DFT results

triclinic Pd15MnPS15 in P1 by r²SCAN -> volume 17.4 Å³ per atom
orthorhombic TiO2 (100) surface in Cmcm, on: cation by r2SCAN+U -> adsorption energy of H2O on a metal or metalloid ion -0.63 eV, adsorption energy of NH3 on a metal or metalloid ion -0.86 eV, adsorption energy of H2O on a metal or metalloid ion less that of NH3 0.23 eV
monoclinic RhLiSi2O6 in C2/c by r²SCAN -> bulk modulus 136 GPa
HfSn2O6 in P42/mnm by r²SCAN -> hole self-trapping energy 0.25 eV, depth of the self-trapped hole's level 1.35 eV
rhombohedral Pt8Ba3Rb in R3m by r²SCAN -> density 13.51 g/cm³, cohesive energy 5.08 eV/atom, states at Fermi level 0.251 per eV per atom
Sc4Zr5W2C8 in C2/m by r²SCAN -> computed band gap 0.00 eV
rhombohedral PtBa2 in R-3m by rev-vdW-DF2 -> magnetic moment 0.00 μB per atom
tetragonal Pt2Si (101) surface by the study of adsorption in BEEF-vdW (on RPBE's structures) -> spread of the adsorption energy of C over BEEF-vdW's ensemble 0.30 eV, spread of the adsorption energy of CH3 over BEEF-vdW's ensemble 0.20 eV, spread of the adsorption energy of C less that of CH3 over BEEF-vdW's ensemble 0.24 eV
cubic Ga13In2Ni12Ti in F-43m by r2SCAN+rVV10 -> magnetic moment 0.00 μB per atom
monoclinic Cr2Ag3O8 in P21/c by r²SCAN -> density 4.90 g/cm³, energy above competing phases 33 meV/atom, cohesive energy 4.13 eV/atom
LiTlO2 in P-3m1, (0001) surface by r2SCAN+rVV10 -> surface energy 0.22 J/m²
Fe2P-type Pt2Ge by r²SCAN -> formation energy -0.36 eV per atom
monoclinic Sn2LiNaN2 (10-3) surface in Cm by r2SCAN+rVV10 (remark: may be polar) -> surface energy 0.94 J/m²
monoclinic Zn2Te3O8 in C2/c by a hybrid's calculation of manganese's light (HSE06 ΔSCF on r2SCAN+U's structure, scaled to measurement) -> energy of Mn²⁺'s emission 1.66 eV
trigonal Sn2GeO6 in P321 by r²SCAN -> formation energy -1.84 eV per atom
orthorhombic ZrCrO5 in Pnma by r²SCAN -> volume 18.0 Å³ per atom